Crystal  Symmetry  Case  Functional  Remark  Calculated band gap Eg [eV]  expt.
IrGa₂O₆  Pnnm, No. 58  +2% strain applied along the [100] axis  HSE06  -  0.00  -
CuCdAlSe₃  Cm, No. 8  -  AM05  -  0.33  -
Cu₂SiSe₃  P2₁/c, No. 14  biaxially strained by +1.5% in the (001) plane, cell otherwise fixed  M11  doubtful: the k-points may have missed a band edge, or a crossing of bands  6.51  -
Cu₃TeF₈  C222, No. 21  -  r2SCAN-L  -  0.00  -
Li2Au2SeS  C2/m  +0.5% biaxial strain in the (010) plane  PBE0  -  2.61  -
zirconium(IV) silicate (ZrSiO₄)  Cmmm, No. 65  -  HSE06  -  3.03  ZrSiO4 (amorphous): band gap 6.0 eV
germanium(IV) oxide (GeO₂)  P2₁/c, No. 14  -  DD-PBE0  -  6.57  GeO2 (rutile, P42/mnm): band gap 4.68 eV
Cd₂Sn₂Se₃Te  Amm2, No. 38  -  HSE06  -  0.00  -
β-stannous sulfide  -  (010) plane strained biaxially by -2%  LMBJ  -  0.32  unstrained SnS (orthorhombic, Pnma): band gap 1.1 eV (approximate)
Lu8AsP3Sb4  I4/mmm  -  r2SCAN+SOC  -  0.00  -
CdZn₄Se₅  I4̄m2, No. 119  fixed PbZn₄Se₅ cell  HSE06  -  1.78  Cd0.2Zn0.8Se (alloy, zincblende, F-43m): band gap 2.37 eV (film, 300 K, spectroscopic ellipsometry)
CrRu₃  Pm3̄m, No. 221  -  LDA  -  0.00  -
WMoIr₂Ni₄  Amm2, No. 38  -  HSEsol  -  0.00  -
GaAl5P4Sb2  Cm  -  GW (G0W0 from PBE)  -  1.35  -
C10H18Br2N4S2Sn  P-1  -1.2% uniaxial strain along [010]  r2SCAN+rVV10  doubtful: the cell's symmetry or starting geometry may have kept it from a lower structure  3.76  -
CsRbCaH₄  Cmcm, No. 63  -  HSE06  -  4.14  -